DFT results

Task: estimate the r²SCAN result for C1 N1 Th2 (space group P4/mmm) (nonmagnetic calculation).
Answer: theoretical density 11.06 g/cm^3, cohesive energy 7.17 eV per atom and N(E<sub>F</sub>) 0.413 per eV per atom

Q: What does HSE06 give for Cd4 Mg1 Te5 (space group I-4)?
A: The calculated E<sub>g</sub>^dir is 1.86 eV and the calculated band gap in the presence of spin-orbit coupling is 1.57 eV.

In experiments on RuSb2 (Pnnm), the formation enthalpy is -50.39 kJ/mol (powder, high-temperature direct synthesis calorimetry).
Q: What does r2SCAN+rVV10 give for marcasite-type ruthenium diantimonide?
A: The formation energy from the elements is -0.30 eV per atom.

In the lab, BaSnO3 (Pm-3m) shows a volume of 13.87 Å³/atom (diffraction) and a bulk modulus of 145.87 GPa (ceramic, 298 K, 95% dense, derived from measured E and G).
Task: estimate the AFQMC on the volume (with the RPA's size correction) result for perovskite barium stannate.
Answer: equilibrium volume V<sub>0</sub> from auxiliary-field QMC 13.91 Å³ per atom, AFQMC volume correction -0.4 % and B<sub>AFQMC</sub> 163 GPa

Task: estimate the r²SCAN result for Al17 Fe7 Ti6 (space group Fm-3m).
Answer: mean atomic volume 14.1 Å³ per atom

Task: estimate the r2SCAN+rVV10 result for a Hg1 Mg2 S4 Zn1(102) slab (space group I-42m).
Answer: ionization potential (IP) 6.46 eV

Task: estimate the r²SCAN result for VO(AsO4) (space group P21/c).
Answer: theoretical density 4.01 g/cm^3, energy relative to the most stable decomposition products 6 meV/atom and cohesive energy 4.93 eV per atom

Task: estimate the r²SCAN result for mercurous tungstate (space group C2/c).
Answer: r2SCAN high-frequency relative permittivity 5.66

Q: What does r²SCAN give for the (031) surface of LaPd6Cu6 (space group Immm)?
A: The E<sub>surf</sub> is 1.59 J m-2.

Task: estimate the r²SCAN result for BaFe3As3 (space group P21/m) (remark: the magnetic order is undecided).
Answer: magnetic moment per atom 1.10 μB per atom

Q: What does r²SCAN give for a Si5 V6(031) slab (space group Ibam)?
A: The E<sub>vac</sub> − E<sub>F</sub> is 4.17 eV.

Task: estimate the r2SCAN+rVV10 result for the (001) surface of Na2PtSe2 (space group Cmc21).
Answer: E<sub>surf</sub> 0.32 J m-2

Task: estimate the r²SCAN result for Cu1 Mn2 Te4 (space group Fd-3m).
Answer: mean atomic volume 25.8 Å³ per atom

Task: estimate the r²SCAN result for a Ga2 O6 Sr3(001) slab (space group P2<sub>1</sub>/c).
Answer: ionization potential (IP) 4.44 eV

Experimentally, Na (Im-3m) has a work function of 2.75 eV.
Task: estimate the r²SCAN result for the (210) surface of Na (space group Fm-3m).
Answer: E<sub>vac</sub> − E<sub>F</sub> 2.64 eV

Task: estimate the r²SCAN result for He<sub>i</sub> in Ga1 Zn1 (space group Cmcm) (remark: for that concentration alone).
Answer: binding energy E<sub>b</sub> of one inserted He atom -1.68 eV